Formula & Space group & Case & Theory & Volume [Å³ per atom] & lab value \\
\hline
demicheleite-(Cl) (bismuth sulfochloride) & - & +3% (001) biaxial strain & PBE+D3(BJ) & 25.7 & unstrained BiSCl (Pnma): volume = 25.33 Å³/atom (diffraction) \\
PbZn$_{5}$STe$_{5}$ & P3m1 & - & PBEsol & 28.6 & - \\
ZrTa4C5 & R-3m & - & MACE-MPA-0 (machine-learned potential) & 11.5 & - \\
ordered AlP$_{0.2}$As$_{0.6}$Sb$_{0.2}$ & Imm2 & +1.2% (001) biaxial strain & PBE & 24.5 & - \\
TaIrO$_{4}$ & P2$_{1}$/c & - & r2SCAN & 10.3 & - \\
ordered Ta$_{0.4}$Nb$_{0.6}$C & R-3m & - & PBE & 11.3 & - \\
vacancy-ordered double perovskite cesium platinum iodide & - & - & PBEsol & 39.9 & volume = 40.73 Å³/atom (diffraction) \\
cubic double perovskite Ba$_{2}$BiTaO$_{6}$ & - & -0.5% (110) biaxial strain & PET-OMat-S (machine-learned potential) & 16.3 & - \\
ordered HgS$_{0.4}$Se$_{0.4}$Te$_{0.2}$ & I-4m2 & - & PET-OMat-S (machine-learned potential) & 30.4 & - \\
zinc metastannate (ZnSnO$_{3}$) & C2/m & +1.6% (100) biaxial strain & PBE & 13.0 & - \\
simple cubic tin & - & - & PET-MAD-S 1.6 (machine-learned potential) & 28.6 & Sn (I41/amd): volume = 27.05 Å³/atom (diffraction) \\
Cu2AgSn & Fm-3m & - & PBEsol & 15.3 & - \\
NaSb & P63/mmc & started as NiAs type & SevenNet-l3i5 (machine-learned potential) & 29.0 & NaSb (P21/c): volume = 29.80 Å³/atom (diffraction) \\
ZrSeTe & P-6m2 & - & rev-vdW-DF2 & 27.8 & - \\
ordered Y$_{3}$Sc$_{0.5}$Al$_{0.5}$N$_{4}$ & P2/m & uniaxial [100] strain of +1.5% & PBEsol & 13.3 & - \\
GaB$_{3}$N$_{2}$As$_{2}$ & R3m & - & GFN1-xTB (tight binding) & 11.3 & - \\
ordered Ta$_{0.5}$Nb$_{0.5}$As$_{0.5}$P$_{0.5}$ & Imm2 & uniaxial [100] strain of +2% & PBE & 16.9 & - \\
AlBN2 & P3m1 & - & PBEsol & 8.2 & - \\
ordered GeS$_{0.25}$Se$_{0.75}$ & Pmm2 & at 1.5 GPa & rev-vdW-DF2 & 21.6 & - \\
Hg2ClI & I4mm & - & rev-vdW-DF2 & 32.6 & - \\
fluorite-type PtGa2 & Fm-3m & - & rSCAN & 17.4 & volume = 17.21 Å³/atom (diffraction) \\
CsTlP$_{2}$S$_{6}$ & Imm2 & +1.2% (100) biaxial strain & PET-OMAD-S (machine-learned potential) & 27.4 & - \\
ordered NbAs$_{0.5}$P$_{0.5}$ & Cm & uniaxial [100] strain of -1% & PET-OMAD-S (machine-learned potential) & 16.3 & - \\
ordered Hf$_{0.5}$Zr$_{0.25}$Ti$_{0.25}$O$_{2}$ & Pmm2 & - & PBEsol & 10.6 & - \\